DFT results

- Cr(BF4)F [C2/c]: r2SCAN+U mean atomic volume 13.7 Å3/atom
- BaSr2O3(010) surface [Fddd]: r²SCAN IP 3.55 eV
- ZrIr2 [Fd-3m]: r²SCAN mean atomic volume 16.8 Å3/atom [experiment: volume = 16.61 Å³/atom (diffraction)]
- Ga3VO7 [R3m]: r2SCAN+U K_0 153 GPa